Simulation summary

Q: What does DFT (PBEsol) give for the (110) surface of NpTe (Pm-3m) (13.1 Å film)?
A: The surface formation energy is 0.8 J/m2.

Q: What does HISS give for a sheet of CrPO5 (P4/n, #85) (1 monolayer)?
A: The theoretical E_gap is 4.7 eV.

Q: What does DFT (PBEsol) give for iron(II) sulfate (Pmn2_1, #31) (remark: not the ground state; doubtful: the gap is so narrow that the bands may be crossed or inverted)?
A: The theoretical E_gap is 0.1 eV.

Task: estimate the DFT (PBEsol) result for a neutral Ca vacancy in CaLa2Zn3 (P4/mmm) (24-atom cell).
Answer: mean density of states in a window of roughly ±0.4 eV centred on EF 0.841 states/eV per atom

Q: What does DFT (PBEsol) give for erbium metal (P6_3/mmc, #194)?
A: The lattice parameter along the a axis is 3.522 Å, the c-axis lattice parameter is 5.705 Å, the theoretical density is 9.061 g cm⁻³, the mean nearest-neighbour distance is 3.503 Å and the shortest interatomic distance is 3.503 Å.
In the lab, Er (P63/mmc) shows a = 3.559, c = 5.592 Å (hcp, 293 K) and a density of 9066 kg/m³ (hcp, 297 K).

Task: estimate the HSE06 hybrid DFT result for the (010) facet of Mg2Ag3In (Cmmm, #65) (thickness t = 20.8 Å).
Answer: theoretical E_gap 0.0 eV

Task: estimate the DFT-LDA result for a sheet of Ga4Se3S (C2/m) (3 layers).
Answer: theoretical E_gap 1.2 eV

Task: estimate the DFT-LDA result for the (100) facet of Nb2Au (P4/nmm, #129) (thickness t = 10.1 Å) (remark: doubtful: it includes the strain energy of another functional's geometry).
Answer: surface formation energy 2.7 J/m2

Q: What does optB86b-vdW give for the (11-20) surface of TiCoSi4 (R-3m) (9.0 Å film)?
A: The vacuum work function is 4.6 eV.

Q: What does r2SCAN meta-GGA give for the (110) facet of Sc3Ru2Ni (P4/mmm, #123) (thickness t = 6.7 Å)?
A: The surface formation energy is 2.0 J/m2.

Task: estimate the r2SCAN meta-GGA result for a neutral V_Al center (next to 8 Al, 2 Mo and 2 Ti) in TiWMoAl9 (Fmm2, #42) (36 atoms per supercell).
Answer: average outward relaxation of the first-neighbor shell around the defect -0.048 Å and greatest distance moved by any host atom 0.205 Å

Q: What does HSE06 hybrid DFT give for the (10-10) facet of Pd3Au3Ga2 (P-62m, #189) (thickness t = 6.1 Å)?
A: The theoretical E_gap is 0.0 eV.

Task: estimate the r²SCAN+SOC result for the (11-20) surface of Sc4InGaN2 (P-6m2) (6.4 Å film).
Answer: vacuum work function 3.0 eV

Task: estimate the rVV10 result for ZnS (C222).
Answer: arithmetic mean of the Voigt and Reuss shear moduli 38.55 GPa, VRH Young's modulus 98.96 GPa and ν (Hill average) 0.284
Experiment gives ZnS (F-43m) a Poisson's ratio of 0.32 (295 K, Voigt-Reuss-Hill average of measured elastic constants). Experiment gives ZnS (cubic, F-43m) a shear modulus of 31.5 GPa. Experiment gives ZnS (phase not stated) a Young's modulus of 74.5 GPa (FLIR grade).

Task: estimate the PET-MAD-S 1.6 (machine-learned potential) result for LaAg5F8 (I-4m2).
Answer: C44 3.42 GPa and ν (Hill average) 0.447

Q: What does HSE06 hybrid DFT give for a sheet of Li2OsCl6 (R-3, #148) (1 monolayer)?
A: The net magnetization is 0.2 μ_B/atom.

Task: estimate the DFT-LDA result for the (0001) facet of Sc4Pd2Al (R-3m, #166) (thickness t = 7.3 Å).
Answer: vacuum work function 2.9 eV

Q: What does r²SCAN+D3(BJ)-ATM give for a H_O center in 3R-cuprous aluminate (1 out of 14)?
A: The net spin magnetization integrated over the cell is 1 Bohr magnetons and the largest local magnetic moment (spin contribution) is 0.185 Bohr magnetons.

Q: What does r2SCAN meta-GGA give for Ga substituting for Ge (site 3 of 4) in Ge5Si3 (Amm2) (1 in 20)?
A: The lattice parameter along the a axis is 3.946 Å, the lattice parameter b is 7.900 Å, the c-axis lattice parameter is 11.14 Å, the average distance from the impurity site to the 4 nearest atoms is 2.408 Å and the relative change in volume per atom is 0.092 %.

Q: What does DFT-LDA give for a sheet of TaSnPt2Se8 (Pm) (2 layers)?
A: The mean density of states in a window of roughly ±0.2 eV centred on EF is 0.300 states/eV per atom.

Task: estimate the v2-sregTM result for the (100) facet of BaAuIn3 (I4mm, #107) (thickness t = 4.7 Å).
Answer: mean density of states in a window of roughly ±0.2 eV centred on EF 0.830 states/eV per atom

Task: estimate the HSE06 hybrid DFT result for a neutral Cd_Hg center (site 2 of 2) in Cd2Hg2Zn3Te7 (Cm, #8) (pure-element reservoirs, 42-atom supercell) (remark: doubtful: it includes the strain energy of another functional's geometry).
Answer: defect formation enthalpy ΔHf -0.6 eV

Task: estimate the DFT (PBEsol) result for a neutral O_i center in Pt2Ge (I4/mmm, #139) (24 atoms per supercell).
Answer: mean density of states in a window of roughly ±0.4 eV centred on EF 0.280 states/eV per atom

Q: What does AM05 give for the (110) facet of Sc2PdAg (Fm-3m, #225) (thickness t = 4.7 Å)?
A: The vacuum work function is 2.9 eV.